First-principles data

crystal	symmetry	case	theory	result	expt.
hexagonal TeZn	#186	+2.4% biaxial strain in the (0001) plane	PBE	atomic volume 30.6 Å³/atom	unstrained TeZn (P63mc): volume = 27.59 Å³/atom (diffraction)
LaLiO₈W₂	#82	-	HSE06@PBE	theoretical direct band gap 5.965 eV	-